First-principles data

At the DFT-PBE level, ordered Hf0.5Ti0.5MoC2 [C2/m] (uniaxially strained by -2% along [010]) shows a density of states within about 0.2 eV of the Fermi level of 0.295 states/eV per atom, an energy relative to the unstrained cell of 6.485 meV/atom and a uniaxial stress, positive in tension of -9.919 GPa.
According to DFT (r2SCAN), LaMnSbO [P4/nmm] (remark: not the ground state) has a density of states within about 0.2 eV of the Fermi level of 0.389 states/eV per atom, a spin polarisation near the Fermi level of -44.56 % and a largest spin moment on one atom of 4.021 μB. As measured, LaMnSbO (P4/nmm) has an ordered moment of 3.45 μB (for Mn, 1.5 K, neutron powder diffraction).
According to DFT-PBEsol, Fe2PdNi [P3m1] has a density of states within about 0.2 eV of the Fermi level of 0.973 states/eV per atom, a mean Fermi velocity of 2.943 10⁵ m/s, a spin polarisation near the Fermi level of -61.87 % and a largest spin moment on one atom of 2.684 μB.
At the DFT-PBE level, K2RuCl3Br3 [R3m] shows a density of states within about 0.2 eV of the Fermi level of 0.647 states/eV per atom, a spin polarisation near the Fermi level of -99.99 % and a largest spin moment on one atom of 1.423 μB.
According to GFN1-xTB (tight binding), ordered Sn0.125Si0.375Ge0.5 [P3m1] has a density of states within about 0.2 eV of the Fermi level of 0.056 states/eV per atom.
At the DFT-PBE level, AgCu2Ge [Pm] shows a density of states within about 0.2 eV of the Fermi level of 0.283 states/eV per atom.
According to DFT-PBEsol, MnZn3 [P-6m2] (remark: not the ground state) has a density of states within about 0.2 eV of the Fermi level of 0.540 states/eV per atom, a mean Fermi velocity of 4.271 10⁵ m/s, a spin polarisation near the Fermi level of -22.46 %, a largest spin moment on one atom of 1.902 μB and an energy relative to the P63/mmc structure of 59.29 meV/atom. When MnZn3 (α) is measured, the ordered moment is 2.5 μB (for Mn, neutron diffraction).
At the DFT-PBE level, ordered In0.5Al0.5BSb2 [Cm] ((001) in-plane biaxial strain of -2%) shows a density of states within about 0.2 eV of the Fermi level of 0.129 states/eV per atom.